First-principles data

AlIn₇Ga₄As₁₂ (space group P1) by PBE+D4 (remark: doubtful: it includes the strain energy of another functional's geometry) -> mixing energy relative to In₂GaAs₃ and Al₂GaAs₃ in the Cm structure 5.175 meV per atom
Ga₂TeSe, 2D sheet by LDA (remark: doubtful) -> ionisation energy 5.12 eV
beta-Ga2O3 (space group C2/m), (100) surface, 12.1 Å film by WC -> CBM depth below vacuum 5.41 eV [measured: electron affinity = 4 eV (single crystal, (100) face, photoemission spectroscopy)]
Cs₂SnI₆ (space group Fm3̄m) by PBEsol (remark: doubtful) -> modulus of rigidity (Hill average) 3.51 GPa, VRH-averaged elastic modulus E 9.55 GPa, C11 12.71 GPa, C12 10.84 GPa, C44 7.77 GPa, νH 0.361
MnFe₂Pt₃Ni₆ (space group Pmm2) by vdW-DF-cx -> density of states N(E) averaged over approximately EF ± 0.4 eV 0.860 states/eV per atom, spin polarization near EF -30.70 %, maximum atom-resolved spin moment 3.465 μ_B
(001)-oriented Nb surface, 8.2 Å film by EAM (force field) -> surface energy per unit area 2.37 J/m2 [measured: Nb (Im-3m): mean surface energy = 2.1 J/m² (high temperature, near melting point)]
(112̄0)-oriented CuInO₂ surface (space group R3m), 7.0 Å film by vdW-DF-cx -> surface energy per unit area 0.98 J/m2
Sc₄SeS₅, 2D sheet by MACE-MPA-0 (machine-learned potential) -> formation enthalpy -1.70 eV atom⁻¹
Sc₃AlN₄ (space group P4̄3m) by WC -> mean atomic volume 13.3 Å^3/atom
Hf₂Zr₂CN₃ (space group P6̄m2), neutral missing N atom (next to 6 Hf), 32-atom cell by RPBE -> density of states N(E) averaged over approximately EF ± 0.4 eV 0.281 states/eV per atom
HfO2, neutral Hf vacancy in a sheet, 36-atom cell by PBE -> vertical distance between the top and bottom atoms 2.112 Å, average outward relaxation of the first-neighbor shell around the defect 0.208 Å, displacement d_max of the most displaced host atom 0.209 Å
wurtzite AlP (space group P63mc), (11-20) surface, 13.5 Å film by r2SCAN -> CBM depth below vacuum 3.82 eV
Ni3Zn2Ga (space group P4/mmm), (110) surface, 7.9 Å film by PBE (remark: doubtful) -> density of states N(E) averaged over approximately EF ± 0.2 eV 0.637 states/eV per atom
(100)-oriented CaMnFeP₂ surface (space group I4̄m2), 5.7 Å film by PBE (remark: doubtful: it includes the strain energy of another functional's geometry) -> surface energy per unit area 2.03 J/m2
MgSn₃O₄ (space group Pmm2), 2D sheet, 2 layers by HSE06 -> calculated Eg^dir 2.233 eV
Zn2SiO4 (space group I-42d), neutral Zn vacancy, 28-atom cell, from the pure elements by PET-OMat-S (machine-learned potential) -> E_f 6.14 eV
Bi₄S₄Br₃Cl (space group Pm) by PBE+D3 (remark: doubtful: it includes the strain energy of another functional's geometry) -> mixing energy relative to BiSBr and BiSCl in the Pnma structure 1.500 meV per atom
fluorite-type Al₂Cu (space group Fm3̄m), neutral missing Cu atom, 48-atom cell by PBEsol -> density of states N(E) averaged over approximately EF ± 0.4 eV 0.304 states/eV per atom
BiSbSe₂Te, Cl-on-Te substitution in a sheet, 1 in 7 by r²SCAN+D3(BJ)-ATM (remark: doubtful: it includes the strain energy of another functional's geometry) -> ΔE_sub -0.72 eV
Sn₂Ge₃Si₃ (space group P3m1) by PET-OMat-S (machine-learned potential) -> formation enthalpy 0.10 eV atom⁻¹
(112̄0)-oriented Ca₂Y₂CAs₂ surface (space group P6̄m2), 8.3 Å film by LDA (remark: doubtful) -> density of states N(E) averaged over approximately EF ± 0.2 eV 0.148 states/eV per atom
(100)-oriented monoclinic CoGe surface, 5.6 Å film by r2SCAN -> electron work function 4.49 eV
SnPt₂S₆, 2D sheet by PBEsol -> ionisation energy 6.09 eV
SnSi₂Ge₃ (space group I4̄m2), neutral Ge on the Si site, 30-atom cell by PBEsol -> average outward relaxation of the first-neighbor shell around the defect 0.045 Å, displacement d_max of the most displaced host atom 0.047 Å